Calculated properties

1. Ba3Al2O6 (I4/mmm): DFT (PBEsol) hole mass (harmonic mean over directions) 1.116 m_e
2. trigonal W2MoS2Se2Te2 (P3m1): rev-vdW-DF2 formation energy -0.53 eV/atom
3. SrCaPd2Al4Si2 (C2), +1.2% biaxial strain in the (100) plane: DFT (PBEsol) density of states within about 0.2 eV of the Fermi level 0.290 states/eV per atom, energy relative to the unstrained cell 2.526 meV/atom, mean in-plane stress, positive in tension 1.747 GPa
4. trigonal Y2Pt4In3 (P-3m1), at the lattice parameters of Y2Co4In3: AM05 density of states within about 0.2 eV of the Fermi level 0.409 states/eV per atom
5. monoclinic K2TaNbO6 (Cm), under uniaxial strain of +2% in the [001] direction, other dimensions fixed: DD-r²SCANH calculated smallest direct gap 4.803 eV
6. SiO2 (P21/c), -1.5% biaxial strain in the (100) plane: DFT (PBEsol) volume 15.9 Å³/atom; vs expt.: unstrained SiO2 (P3221): volume 12.54 Å³/atom (diffraction)
7. tetragonal TaMoN (P4/nmm), uniaxial strain ε = -1% along [001]: DFT (PBEsol) density of states within about 0.2 eV of the Fermi level 0.269 states/eV per atom, energy relative to the unstrained cell 1.911 meV/atom, uniaxial stress, positive in tension -4.959 GPa
8. tetragonal Ca3CuN2O (P4/mmm), uniaxial strain ε = +3% along [001]: HSE12s calculated band gap 0.00 eV
9. Cd2PtSn (Cmc21), -0.5% uniaxial strain along [001]: r2SCAN meta-GGA density of states within about 0.2 eV of the Fermi level 0.334 states/eV per atom, energy relative to the unstrained cell 0.152 meV/atom, uniaxial stress, positive in tension -0.326 GPa
10. hexagonal Sr2Ag2PSb (P-6m2), under an applied pressure of 0.5 GPa: DFT (PBEsol) volume 24.8 Å³/atom
11. Fe3Co2Pd (P-3m1): revTPSS calculated band gap 0.00 eV
12. rhombohedral Ga3AlN3P (R3m), biaxial ε∥ = -0.5%, (0001) plane: GW (G₀W₀@HSE06) calculated band gap 1.28 eV
13. triclinic FePt3Ni2 (P-1), P-1 site ordering: EAM (force field) volume 12.7 Å³/atom
14. orthorhombic Zr2CoSi2 (Immm): PET-OMat-S (machine-learned potential) formation energy -0.88 eV/atom
15. orthorhombic Mg3Sn5 (Pmmm): DFT-LDA volume 23.7 Å³/atom
16. monoclinic Cd2Al3GaS8 (C2): r2SCAN meta-GGA volume 22.7 Å³/atom
17. tetragonal Ta5Cu (P4/mmm): SevenNet-l3i5 (machine-learned potential) formation energy 0.01 eV/atom
18. rhombohedral Ti3Nb4N7 (R-3m): optB88-vdW (remark: doubtful: it includes the strain energy of another functional's geometry) formation energy -1.71 eV/atom
19. trigonal WSSe (P3m1), 33% unlike-species pairs, P3m1 ordering: GFN1-xTB (tight binding) (remark: doubtful: it relaxed to a cell whose proportions differ from the given one's by over 8%) volume 17.7 Å³/atom
20. tetragonal Si3Ge2Sn (I-4m2): DFT (PBEsol) elastic constant C44 56.77 GPa, Poisson's ratio (Hill average) 0.239, Vickers hardness (empirical estimate) 7.060 GPa, longitudinal speed of sound in a polycrystal 5.700 km/s, transverse speed of sound in a polycrystal 3.339 km/s, elastic Debye temperature 387.7 K
21. monoclinic C6H4N2Se (P21/c), under an applied pressure of 1.5 GPa: DD-RSH-CAM calculated band gap 5.50 eV
22. monoclinic MgCuGaTe3 (Cm), at the lattice parameters of MgCuInTe3: HSE06 hybrid DFT elastic Debye temperature 211.8 K
23. rhombohedral Ag2TeI6 (R-3): optB88-vdW (remark: without LO-TO splitting) highest zone-center phonon frequency 150 cm-1
24. rhombohedral Cd3S2Se (R3m): PET-OMat-S (machine-learned potential) formation energy -0.63 eV/atom